| formula | space group | system | functional | remark | result | observed |
|---|---|---|---|---|---|---|
| Ce2S3 | Pnma | - | PBEsol | - | a 7.335 Å; lattice constant b 3.971 Å; c-axis length 15.14 Å; volumetric mass density 5.669 g/cm3; ⟨dNN⟩ 2.783 Å; shortest interatomic distance 2.772 Å | a = 7.532, b = 4.097, c = 15.728 Å (diffraction, on the paper's own axes), density = 4.99 g/cm³ (α, x-ray) |
| trigonal AuSnBi | P3m1 | Al(Sn) center, substituted fraction x = 1/9 | PBEsol | - | electronic density of states near the Fermi level (within about 0.4 eV) 0.515 states/eV per atom | - |
| rhombohedral Cu3Si2 | R-3m | neutral Si(Cu) center (next to 6 Cu and 6 Si), simulation box of 35 atoms | vdW-DF3-opt2 | - | electronic density of states near the Fermi level (within about 0.4 eV) 0.276 states/eV per atom | - |
| Sn6SiO8 | I-4m2 | Ru substituting for Sn, 1 in 12 | r2SCAN | - | a 7.255 Å; c-axis length 10.28 Å; mean distance between the dopant and its 2 nearest neighbours 1.929 Å; relative change in volume per atom -2.706 % | - |
| MnFeSi2 | P21 | (100) surface, 4.4 Å film | HSE06 | - | net spin moment 1.4 Bohr magnetons per atom | - |
| triclinic GaAl4PAs4 | P1 | Si(As) center (site 4 of 4), substituted fraction x = 1/12 | HSE06 | doubtful | substitutional energy 2.8 eV | - |
| tetragonal MnGa3 | P42/mnm | - | LDA | - | electronic density of states near the Fermi level (within about 0.4 eV) 0.511 states/eV per atom; spin polarisation near the Fermi level 12.92 %; maximum atom-resolved spin moment 0.638 μB | - |
| rhombohedral Au12InSi | R-3 | - | v2-sregTM | - | electronic density of states near the Fermi level (within about 0.4 eV) 0.268 states/eV per atom | - |
| SrZnIn2Sn | I4mm | (100) surface, 9.5 Å film | PET-OMat-S (machine-learned potential) | - | E_surf 0.4 J/m^2 | - |
| Nb3V3C4 | Amm2 | - | LAK | - | volume per atom 11 Å³/atom | - |
| rhombohedral BaIr2RhGa4 | R-3m | Ni(Ir) center, substituted fraction x = 1/8 | HSE06 | - | electronic density of states near the Fermi level (within about 0.4 eV) 0.324 states/eV per atom | - |
| Nb3Ru | Cmcm | (110) surface, 10.4 Å film | mBEEF | - | electronic density of states near the Fermi level (within about 0.2 eV) 0.816 states/eV per atom | - |
| tetragonal LaPtAuAl2 (100) | P4/nmm | film thickness 4.4 Å | PBEsol | - | electronic density of states near the Fermi level (within about 0.2 eV) 0.568 states/eV per atom | - |
| orthorhombic Zn3Sn2O7 | Cmc21 | Cd(Zn) center (site 2 of 2), substituted fraction x = 1/12 | PBEsol | - | substitutional energy 0.8 eV | - |
| tetragonal WPd3 | I4/mmm | Li(Pd) center (site 2 of 2), 6.67% Li-doped | PBEsol | - | electronic density of states near the Fermi level (within about 0.4 eV) 0.661 states/eV per atom | - |
| rhombohedral SnSb2Te4 | R-3m | Mo(Sn) center, substituted fraction x = 1/4 | r2SCAN+rVV10 | - | a 4.343 Å; c-axis length 41.23 Å; mean distance between the dopant and its 6 nearest neighbours 2.864 Å; relative change in volume per atom -1.537 % | - |